DFT results

| Formula | Space group | Case | Theory | Volume per atom [Å³ per atom] | experiment |
|---|---|---|---|---|---|
| defect chalcopyrite CdIn2Te4 | I-4 | under uniaxial strain of -0.8% in the [001] direction | LDA | 32.8 | unstrained CdIn2Te4 (I-4): volume = 34.10 Å³/atom (diffraction) |
| Bi4Sb2STe8 | C2/m | - | r2SCAN+rVV10 | 33.3 | - |
| ordered Zr0.25Ti0.75O2 | P-4m2 | - | rigid-ion Morse (force field) | 12.2 | - |
| diamond-cubic Ge | Fd-3m | - | LDA | 21.9 | volume = 22.64 Å³/atom (298 K, diffraction) |
| Mo1 Nb1 S8 W2 | P-6m2 | - | LDA | 17.2 | - |
| S2 Zr1 | Pca21 | under uniaxial strain of +1.5% in the [100] direction | GFN1-xTB (tight binding) | 20.5 | - |
| ordered Si2.5Ge0.5Sb4 | Pm | under uniaxial strain of +2% in the [100] direction | MACE-MPA-0 (machine-learned potential) | 32.7 | - |
| Al1 As1 In1 P1 | R3m | (10-10) biaxial strain, ε = -2% | PET-MAD-S 1.6 (machine-learned potential) | 23.7 | - |
| ordered Sn0.5Ge0.5 | P63mc | - | LDA | 27.7 | - |
| wolframite-type ScTaO4 | - | - | MACE-MPA-0 (machine-learned potential) | 12.0 | - |
| Al1 Mn2 Sb1 | P21 | under uniaxial strain of +2% in the [001] direction | PBE | 15.4 | - |
| Bi1 In5 Sb4 | R3m | under uniaxial strain of +1.5% in the [0001] direction | PBEsol | 35.6 | - |
| ordered NiGe0.4Si0.6 | C2/m | - | PBEsol | 12.5 | - |
| N1 Ti1 | - | under uniaxial strain of +1.6% in the [001] direction | PBE | 9.7 | unstrained N1 Ti1 (Fm-3m): volume = 9.51 Å³/atom (diffraction) |
| L12 Pt3Sn | - | external pressure of 8 GPa | PET-OMat-S (machine-learned potential) | 16.1 | Pt3Sn (Pm-3m) at ambient pressure: volume = 16.00 Å³/atom (diffraction) |
| perovskite-type Sc3InB | - | external pressure of 6 GPa | LDA | 18.2 | Sc3InB (Pm-3m) at ambient pressure: volume = 18.96 Å³/atom (diffraction) |
| N1 Na3 | P63/mmc | - | PBEsol | 16.1 | N1 Na3 (Pm-3m): volume = 26.37 Å³/atom (293 K, diffraction) |
| S1 Sn1 | Pnma | under uniaxial strain of +1% in the [001] direction | PBEsol | 23.5 | unstrained S1 Sn1 (Pnma): volume = 24.31 Å³/atom (diffraction) |
| Ag1 As1 Se2 | R-3m | - | LDA | 20.3 | volume = 22.54 Å³/atom (diffraction) |
| Co1 Si1 V1 | Amm2 | - | PET-MAD-S 1.6 (machine-learned potential) | 11.5 | Co1 Si1 V1 (Pnma): volume = 12.23 Å³/atom (293 K, diffraction) |
| Br8 Sb1 V1 | P2 | (010) biaxial strain, ε = -4.5% | LDA | 27.1 | - |
| tetragonal WO3 | P4/nmm | (110) biaxial strain, ε = -4.5% | PBE | 13.2 | unstrained WO3 (P4/nmm): volume = 13.83 Å³/atom (diffraction) |
| Ge1 Si1 Zr1 | F222 | - | PET-OMat-S (machine-learned potential) | 17.6 | - |
| Cd4 Mn1 Te5 | Imm2 | - | PBE | 34.9 | - |
| Co4 Fe7 Ni3 | P4/mmm | external pressure of 16 GPa | MEAM (force field) | 10.8 | - |
| TiNb2Mo5 | Cm | -2.4% biaxial strain in the (001) plane | MACE-MPA-0 (machine-learned potential) | 16.0 | - |
| Al2 S4 Zn1 | I-4 | - | PBEsol | 20.4 | Al2 S4 Zn1 (Fd-3m): volume = 17.88 Å³/atom (diffraction) |
| Ta1 Te2 | R-3m | under uniaxial strain of -1.5% in the [11-20] direction | LDA | 25.4 | unstrained Ta1 Te2 (C2/m): volume = 26.32 Å³/atom (diffraction) |
| VOF | P21/c | +0.5% uniaxial strain along [001] | CHGNet 0.3.0 (machine-learned potential) | 10.9 | - |
| Cd2 Pb3 Se5 | C2/m | (001) biaxial strain, ε = -2% | r2SCAN | 26.3 | - |
| antifluorite K2Te | - | (110) biaxial strain, ε = -0.5% | PBE | 46.3 | unstrained K2Te (Fm-3m): volume = 45.15 Å³/atom (diffraction) |
| ordered Si0.125Ge0.875 | Pmm2 | (100) biaxial strain, ε = +1% | Tersoff (force field) | 22.6 | - |